Q: What does DFT (LDA) give for Co<sub>2</sub>RhNi<sub>3</sub>Zn<sub>6</sub> (space group No. 71)?
A: The density of states within about 0.4 eV of the Fermi level is 0.742 states/eV per atom.

Q: What does DFT-HSE06 give for CaLa<sub>2</sub>Zn (space group No. 123) ((100)-plane biaxial strain: -0.8%) (remark: without LO-TO splitting)?
A: The highest zone-center phonon frequency is 145 cm⁻¹.

Q: What does HISS give for MoPt<sub>3</sub> (space group No. 139)?
A: The computed band gap is 0.00 eV.

Q: What does optPBE-vdW give for ZnHf2In3 (space group P2/m)?
A: The density of states within about 0.4 eV of the Fermi level is 0.417 states/eV per atom.

Task: estimate the DFT-r2SCAN result for Cs2Y2MgCdSe6 (space group Amm2) (on the lattice of Cs2Y2MgZnSe6).
Answer: mean distance to the nearest neighbour 2.800 Å and mean distance from the Cd site to its 4 nearest neighbours 2.632 Å

Task: estimate the PET-OMat-S (machine-learned potential) result for CoZn<sub>2</sub> (space group No. 164).
Answer: shear modulus (Hill average) 30.33 GPa, Young's modulus (Hill average) 83.05 GPa, elastic constant C11 161.7 GPa, elastic constant C12 83.83 GPa, elastic constant C13 68.21 GPa and elastic constant C33 188.3 GPa

Q: What does DFT-HSE06 give for In<sub>3</sub>Li (space group No. 221) (at the lattice parameters of In<sub>3</sub>Ga)?
A: The computed band gap is 0.00 eV.

Task: estimate the DFT-PBEsol result for KSnS3 (space group P-1) (-4.5% biaxial strain in the (001) plane).
Answer: energy relative to the unstrained cell 9.989 meV/atom and mean in-plane stress, positive in tension -1.309 GPa

Task: estimate the PET-OMAD-S (machine-learned potential) result for SrZn<sub>5</sub> (space group No. 191).
Answer: lowest optical phonon at the zone centre (negative if imaginary) 62.11 cm⁻¹

Task: estimate the DFT-r2SCAN result for La<sub>4</sub>Ti<sub>3</sub>O<sub>12</sub> (space group No. 148) ((11-20)-plane biaxial strain: +1.2%).
Answer: computed smallest direct gap 3.433 eV
In the lab, unstrained La4Ti3O12 (R-3) shows a band gap of 3.9 eV (powder, diffuse reflectance).

Q: What does DFT-HSE06 give for NbWMo<sub>2</sub>Si<sub>8</sub> (space group No. 123)?
A: The formation energy is -0.49 eV per atom.

Task: estimate the DFT-r2SCAN result for Sb<sub>2</sub>Te<sub>3</sub> (space group No. 43).
Answer: computed smallest direct gap 0.302 eV

Task: estimate the DFT-r2SCAN result for SrTiO3 (space group R-3) (+3% biaxial strain in the (10-10) plane, other dimensions held).
Answer: lowest optical phonon at the zone centre (negative if imaginary) 118.6 cm⁻¹, mean electronic relative permittivity 4.220 and long-wavelength refractive index (mean over directions) 2.054
When unstrained SrTiO3 (Pm-3m) is measured, the electronic permittivity is 6.2 (square of refractive index) and the refractive index is 2.49.

Task: estimate the DFT-HSE06 result for SrS<sub>3</sub> (space group No. 41).
Answer: formation energy -1.12 eV per atom

Task: estimate the DFT-PBEsol result for HfV<sub>4</sub> (space group No. 12).
Answer: volume 14.6 Å³ per atom

Q: What does HSEsol give for ThCr2Si2-type GdIr<sub>2</sub>Si<sub>2</sub>?
A: The volume is 16.2 Å³ per atom.

Q: What does DFT-r2SCAN give for Hf<sub>3</sub>W<sub>3</sub>Ge<sub>2</sub>Si (space group No. 189) (at the lattice parameters of Ti<sub>3</sub>W<sub>3</sub>Ge<sub>2</sub>Si)?
A: The density of states within about 0.2 eV of the Fermi level is 0.786 states/eV per atom.

Q: What does PET-OMat-S (machine-learned potential) give for MgZnSn<sub>2</sub>As<sub>4</sub> (space group No. 82)?
A: The volume is 27.5 Å³ per atom.

Q: What does DFT-HSE06 give for NiZn<sub>3</sub> (space group No. 139)?
A: The volume is 13.0 Å³ per atom.

Task: estimate the DD-RSH-CAM result for ordered CaS<sub>0.5</sub>Te<sub>0.5</sub> (space group No. 123).
Answer: computed smallest direct gap 3.091 eV

Q: What does DFT-HSE06 give for ZnMoF<sub>6</sub> (space group No. 148)?
A: The largest spin moment on one atom is 1.291 μB.

Q: What does DFT-r2SCAN give for Ba4Tl3InAs4 (space group Cm)?
A: The lowest optical phonon at the zone centre (negative if imaginary) is 44.01 cm⁻¹, the mean electronic relative permittivity is 11.70 and the long-wavelength refractive index (mean over directions) is 3.421.

Task: estimate the HISS+SOC result for BaO<sub>2</sub> (space group No. 225) (remark: doubtful: it includes the strain energy of another functional's geometry).
Answer: energy relative to the I4/mmm structure 1694 meV/atom

Q: What does DFT-r2SCAN give for NbPtPd4 (space group P2/m)?
A: The computed band gap is 0.00 eV.